Simulation summary

At the DFT (r2SCAN) level, C2Ta3 (R-3m) shows a phonon-limited resistivity at 300 K of 14.3 μΩ cm.
At the DFT (r2SCAN) level, CrSbS3 (Pnma) shows a density-of-states mass of the electrons of 1.41 mₑ, an electron mass in the lightest direction of 0.71 mₑ, an electron mass in the heaviest direction of 2.93 mₑ, an electrons' distance to the next band at their edge of 0.00 eV, a density-of-states mass of the holes of 0.60 mₑ and a hole mass in the lightest direction of 0.62 mₑ.
At the r2SCAN+rVV10 level, SSeY (Immm) shows a net moment of 0.00 μB/atom.
According to hybrid DFT (HSE06), β-Cu2HgI4 has a calculated least direct gap of 1.95 eV, a density of 5.77 g/cm³ and an energy above competing phases of -1 meV/atom. As measured, it has a density of 6.116 g/cm³ (tetragonal (red)). As measured, Cu2HgI4 (I-42m) has a band gap of 1.96 eV (film, optical measurement).
At the DFT (r2SCAN) level, CuK2Sr (P-3m1) shows a net moment of 0.00 μB/atom.
According to DFT (r2SCAN), Cl3Cs (R-3m) has an energy of formation of -1.24 eV/atom.
According to the Bethe-Salpeter equation (on r2SCAN's bands), ordered Sc0.5Al0.5N (P3m1) has a binding energy of the lowest singlet exciton by the Bethe-Salpeter equation of 0.557 eV, a height of the first bright exciton above the lowest singlet of 69 meV, a separation of the lowest singlet from the first that isn't dark of 69 meV, a total oscillator strength of the first bright exciton of 3.84 per nm³, a best-polarised oscillator strength of the first bright exciton of 5.8 per nm³ and a height of the lowest singlet exciton above the lowest triplet of 72.5 meV.
At the DFT (LDA) level, CPV2 MAX phase shows a depth of absorption at 30.4 nm by TDDFT of 18.2 nm, a depth of absorption at 58.4 nm by TDDFT of 8.0 nm, a reflectance at 30.4 nm by TDDFT of 0.46 % and a reflectance at 58.4 nm by TDDFT of 36.0 %.
At the DFT (r2SCAN) level, AgPt (P4/mmm) shows a volume of 16.2 Å³/atom.
At the PBEsol, harmonic level, TiNbSn (Pnma) (element: Sn) shows a root-mean-square displacement of Sn along one axis at 298 K by PBEsol of 0.067 Å.
At the DFT (r2SCAN) level, AgNa5S6Sb2 (Pm) shows a mean electron mass of 0.64 m_e.
According to PET-OMAD, Reuss's bound at 300 K, on a structure that the potential relaxed and DFT didn't, MgY (Pm-3m) has a Reuss bulk modulus at 300 K by a learned potential of 39.1 GPa. Experimentally, MgY (Pm-3m) has a bulk modulus of 42 GPa (Voigt average from measured stiffnesses).
At the DFT (r2SCAN) level, OsTcZr2 (Fm-3m) shows a density of 11.15 g/cm³, an energy above competing phases of -14 meV/atom, a cohesive energy of 6.99 eV/atom and a states at Fermi level of 0.56 per eV per atom.
According to r2SCAN+rVV10, Na5O2 (R-3m) has a least plasma energy over polarisations of 0.11 eV, a share of sunlight that a flat surface absorbs of 68 %, a plasmonic quality −ε1/ε2 at 633 nm of 0.00 and a reflectance at 633 nm of 16 %.
According to DFT (PBEsol), Al2La3Si2 (Immm) (remark: the magnetic order is undecided) has a net moment of 0.06 μB/atom.
At the r2SCAN+D4 level, AlAuS2 (Ibam) shows a density of 5.55 g/cm³ and an energy above competing phases of 46 meV/atom.
According to DFT (r2SCAN), BaCu2Se4Sn (I222) has a volume of 27.5 Å³/atom. Experimentally, BaCu2Se4Sn (Ama2) has a volume of 26.37 Å³/atom (298 K, diffraction).
According to r2SCAN with independent particles and HSE06's gap, ClFSn (Pnma) has an electronic permittivity by independent particles of 3.75, a Abbe number of 21.6, a spread of the onset of absorption between polarisations of 0.03 eV and an absorption coefficient at 589 nm of 0.00 per μm.
At the Boltzmann equation in PET-MAD, on a structure that the potential relaxed and DFT didn't level, RhVZn2 (F-43m) (temperature: 300) shows a mean lattice thermal conductivity at 300 K by the Boltzmann equation in a learned potential of 2.53 W/(m K), a lattice thermal conductivity in its best direction at 300 K by the Boltzmann equation in a learned potential of 2.53 W/(m K), a lattice thermal conductivity in its worst direction at 300 K by the Boltzmann equation in a learned potential of 2.53 W/(m K), a ratio of the best direction's lattice thermal conductivity to the worst's at 300 K by the Boltzmann equation in a learned potential of 1.00, a mean lattice thermal conductivity with one isotope of each element at 300 K by the Boltzmann equation in a learned potential of 2.54 W/(m K) and a mean width of the phonons, as a share of their frequency, at 300 K by the Boltzmann equation in a learned potential of 6.9 %.
At the hybrid DFT (HSE06) level, delafossite AgLuO2 shows a calculated least direct gap of 4.37 eV, a density of 8.26 g/cm³ and an energy above competing phases of -14 meV/atom.
According to DFT (r2SCAN), AsCaIr (P213) has a lowest plasma frequency of any direction of 2.67 eV, a highest plasma frequency of any direction of 2.67 eV, a root-mean-square Fermi velocity of 5.42 10⁵ m/s, a resistivity times mean free path of 37.4 10⁻¹⁶ Ω m², a resistivity times mean free path, along the best axis of 37.4 10⁻¹⁶ Ω m² and a resistivity times mean free path, along the worst axis of 37.4 10⁻¹⁶ Ω m².
According to DFT (r2SCAN), PPaPt (P-6m2) has an energy of formation of -1.26 eV/atom.
At the DFT (r2SCAN) level, fluorite-type H2Nb shows a phonon-limited resistivity at 300 K of 13.5 μΩ cm.
At the r2SCAN+rVV10 level, CCaI3NS (P-1) shows a density of 3.59 g/cm³, an energy above competing phases of 168 meV/atom and a cohesive energy of 3.80 eV/atom.